DFT results

[r2SCAN] Sr2Pd6BAs in R-3m, no. 166: mean atomic volume = 18.5 Å3/atom
[r2SCAN] Ti5SiSb3 in P63/mcm: mean atomic volume = 17.6 Å3/atom
[r2SCAN] MgCoSn2 in Cmcm, no. 63: mean atomic volume = 19.1 Å3/atom
[r2SCAN] La3OS2 in P-3m1: mean atomic volume = 22.5 Å3/atom
[r2SCAN+rVV10] Y4Bi2AsTe in P2/m, no. 10: mean atomic volume = 28.8 Å3/atom
[r2SCAN] Ca2NiZn2P3 in P63/mmc, no. 194: mean atomic volume = 18.4 Å3/atom
[r2SCAN] CaRhP2O7 in Imma, no. 74: mean atomic volume = 12.2 Å3/atom
[r2SCAN] Na3U2VS6 in C2/m, no. 12: mean atomic volume = 22.1 Å3/atom
[r2SCAN] CrMnFe2 in F-43m, no. 216: mean atomic volume = 12.4 Å3/atom
[r2SCAN] YAu2Zn in Pnma: mean atomic volume = 19.8 Å3/atom
[r2SCAN] Ca2Ni3Sn in R-3m: mean atomic volume = 17.6 Å3/atom
[r2SCAN+rVV10] RbAgHgSe2 in C2/m, no. 12: mean atomic volume = 29.3 Å3/atom
[r2SCAN] Nd5Cu5O13 in P2/m, no. 10: mean atomic volume = 11.7 Å3/atom
[r2SCAN] AuGe13Si17P in Pm: mean atomic volume = 21.1 Å3/atom
[r2SCAN] ZrPt2Al4 in Pnma: mean atomic volume = 16.5 Å3/atom
[r2SCAN+rVV10] CsGaCl4 in Pnma, no. 62: mean atomic volume = 31.4 Å3/atom; vs experiment: volume = 32.73 Å³/atom (diffraction)